cubic perovskite CaMoO3, at a pressure of 3 GPa | PBEsol | DOS within ~0.2 eV of EF: 0.340 states/eV per atom
Hf2As2S (P-3m1) | r2SCAN | electron effective mass: 0.36 m_e
Zr2N (P4_2/mnm, tetragonal), under biaxial strain of -1.5% in the (001) plane | PW91 | DOS within ~0.2 eV of EF: 0.522 states/eV per atom
Ba2ZrTiO6 (P4/mmm) | PBEsol (remark: doubtful) | electron effective mass: 0.67 m_e
ZrNCl, 2D sheet | SevenNet-0 (machine-learned potential) (remark: without LO-TO splitting) | ω_max(Γ): 529 1/cm
B2S2Te (I41md), at 3 GPa | PET-OMat-S (machine-learned potential) | average volume per atom: 16.4 Å3/atom
ordered Ge0.75Sn0.25 (P3m1, trigonal) | PBE | density ρ: 5.197 g/cm³ | average distance from each atom to its closest neighbor: 2.560 angstrom | a: 4.229 angstrom | cell parameter along the c axis: 13.89 angstrom | mean distance between the tin site and the 4 closest atoms: 2.643 angstrom
SrAl4 (I4/mmm, tetragonal) | revPBE+D3(BJ) | DOS within ~0.2 eV of EF: 0.231 states/eV per atom
NaLi2Bi3S6 (C2/m, monoclinic) | PBE+D4 | electron effective mass: 0.26 m_e
K3Sb (P6_3/mmc, hexagonal), at a pressure of 2 GPa | GLLB-SC (remark: doubtful) | hole effective mass (harmonic mean over directions): 2.022 m_e
NiO (R-3m, rhombohedral) | PBEsol+U | maximum spin magnetic moment on a single atom: 1.649 μB; vs measured: ordered moment = 1.94 μB (for Ni, 2 K, neutron powder diffraction)
alpha-Ge3N4, under biaxial strain of -2% in the (0001) plane | HSE06@PBE | calculated E_gap: 4.15 eV
La2TiGaO6 (P4/mmm, tetragonal) | MS2 | DOS within ~0.2 eV of EF: 0.272 states/eV per atom | spin polarization P close to the Fermi level: 61.58 % | maximum spin magnetic moment on a single atom: 0.500 μB
In4AlN2Sb3 (R3m, rhombohedral) | PET-MAD-S 1.6 (machine-learned potential) | elastic stiffness constant C44: 22.63 GPa
Na2HCl (R-3m), +1% biaxial strain in the (10-10) plane | HSE06@PBE | calculated E_gap: 4.94 eV
CoNi2TeO6 (R3, rhombohedral), applied [11-20]–[0001] shear of +4.5% | PBE | average distance from each atom to its closest neighbor: 1.997 angstrom | shortest Ni nearest-neighbour distance: 2.010 angstrom | largest Ni–ligand distance in the first coordination shell: 2.174 angstrom